ordered Sc₀.₅In₀.₅N in R3̄m
functional: LDA
average volume per atom: 12 Å^3/atom

PbNiAgO₄ in Imma
functional: PBE+U
heat of formation: -1.0 eV per atom

MgGeAs₂ in Pna2₁
functional: r2SCAN
average volume per atom: 25 Å^3/atom

HfZrO4 in P-4m2
functional: r2SCAN
calculated band gap: 4.7 eV

ε-InSe, under biaxial strain of -1% in the (0001) plane
functional: PBE+D3(BJ)
E(ε) − E(0): 1.742 meV per atom
mean in-plane stress σ∥ (positive = tensile): -0.802 GPa

L12 FePt₃
functional: PBE
remark: not the ground state
magnetic moment: 1.0 μB per atom
experiment: FePt3 (disordered, Fm-3m): saturation moment per atom 1 μB (disordered by plastic deformation, 24.9 at.% Fe)

AgLiTa2S6 in Cmmm
functional: rev-vdW-DF2
calculated band gap: 0.0 eV

SnSrO₃ in P4/mbm, under biaxial strain of -0.75% in the (001) plane
functional: PBE
average volume per atom: 14 Å^3/atom
experiment: unstrained SnSrO3 (Pnma): volume 13.13 Å³/atom (diffraction)

CaCu5-type Ni₅La, biaxially strained by +1.6% in the (0001) plane, cell otherwise fixed
functional: PBE
mean density of states in a window of roughly ±0.2 eV centred on EF: 0.999 states/eV per atom
electron spin polarization in an energy window around EF: -31.49 %
largest atomic spin magnetic moment: 0.332 μB

WSSe, atomically thin sheet, biaxial in-plane strain ε = +1.6%
functional: r2SCAN
remark: doubtful
ionisation energy: 5.9 eV

ordered In₀.₁₂₅Ga₀.₆₂₅Al₀.₂₅N in Cm
functional: PET-MAD-S 1.6 (machine-learned potential)
heat of formation: -0.8 eV per atom

wurtzite LiCl, +0.8% axial strain in the [0001] direction
functional: GW (G0W0@LDA)
calculated minimum direct band gap: 8.825 eV
experiment: unstrained LiCl (rock salt, Fm-3m): band gap 9.4 eV (mostly low-temperature values)

SnTiN2 in R-3m
functional: PET-OMAD-S (machine-learned potential)
remark: without LO-TO splitting
maximum zone-center phonon frequency (no LO-TO splitting): 504 cm^-1

B3N2As in Cm, on the lattice of B3N2P
functional: GW (G0W0@PBE)
calculated band gap: 1.1 eV

ordered W₀.₅Mo₀.₅S₂ in P6̄m2, under biaxial strain of -1% in the (0001) plane
functional: HSE06
calculated band gap: 1.4 eV
experiment: unstrained W0.5Mo0.5S2 (alloy, P63/mmc): band gap 1.4 eV (photoluminescence at ambient conditions)

K2Hg3Ge2S8 in C2, +3% uniaxial strain along [100], other dimensions held
functional: CHGNet 0.3.0 (machine-learned potential)
E(ε) − E(0): 1.443 meV per atom
σ (uniaxial, tension positive): 0.527 GPa

ordered Mg₀.₂Zn₀.₈S in R3m, under biaxial strain of -3% in the (0001) plane
functional: PBEsol
average volume per atom: 19 Å^3/atom

CoPtNi2Al4 in I4/mmm
functional: SevenNet-l3i5 (machine-learned potential)
B0: 160 GPa

ordered Na₀.₅Li₀.₅H in P4/mmm, under biaxial strain of -2% in the (001) plane
functional: PBEsol
lattice strain Δd/d0 of the (001) planes: 0.825 %

ordered W₀.₅Mo₀.₅N in Imm2, +2% [100] uniaxial strain, lateral dimensions fixed
functional: PET-OMAD-S (machine-learned potential)
E(ε) − E(0): 6.038 meV per atom
σ (uniaxial, tension positive): 9.472 GPa

CdCa₃O₄ in P4/mmm
functional: PBEsol
calculated minimum direct band gap: 2.162 eV

Na₂O in Pn3̄m
functional: LDA
C11: 30.63 GPa
C12: 37.11 GPa
C44: 14.20 GPa

WTaSe₂Te₂ in P6̄m2, under biaxial strain of +0.75% in the (0001) plane
functional: LDA
mean density of states in a window of roughly ±0.2 eV centred on EF: 0.809 states/eV per atom

ZnGeO₂ in C2/m
functional: rev-vdW-DF2
distance from zinc to the closest atom in its first coordination shell: 2.108 Å
maximum first-shell Zn–neighbour separation r_max: 2.243 Å

MgLaYO4 in I4mm
functional: HSE06@PBE
calculated minimum direct band gap: 4.704 eV

Cu₃AgPt in R3m
functional: r2SCAN
mean density of states in a window of roughly ±0.2 eV centred on EF: 0.316 states/eV per atom

VS₂, atomically thin sheet
functional: LDA
mean density of states in a window of roughly ±0.2 eV centred on EF: 0.749 states/eV per atom
electron spin polarization in an energy window around EF: -15.13 %
largest atomic spin magnetic moment: 0.573 μB

SnHgS₂ in P6̄m2
functional: PBE
remark: doubtful: it includes the strain energy of another functional's geometry
heat of formation: -0.1 eV per atom

GeSi2O6 in C2, +2% uniaxial strain along [001], other dimensions held
functional: HSE06@PBE
calculated band gap: 6.4 eV

ordered HgSe₀.₄Te₀.₆ in R3m, under biaxial strain of +1% in the (001) plane
functional: PBE
E(ε) − E(0): 1.428 meV per atom
mean in-plane stress σ∥ (positive = tensile): 0.664 GPa

HgLiAs₃O₆ in R3
functional: PBEsol
lowest optical phonon frequency at Γ (imaginary shown as negative): 53.94 cm^-1
direction-averaged optical dielectric constant: 4.106
zero-frequency electronic refractive index (directional average): 2.026
birefringence Δn (ne − no): -0.177

NbO₂ in I4₁/amd
functional: PBEsol
average volume per atom: 12 Å^3/atom
experiment: NbO2 (I41/a): volume 11.68 Å³/atom (diffraction)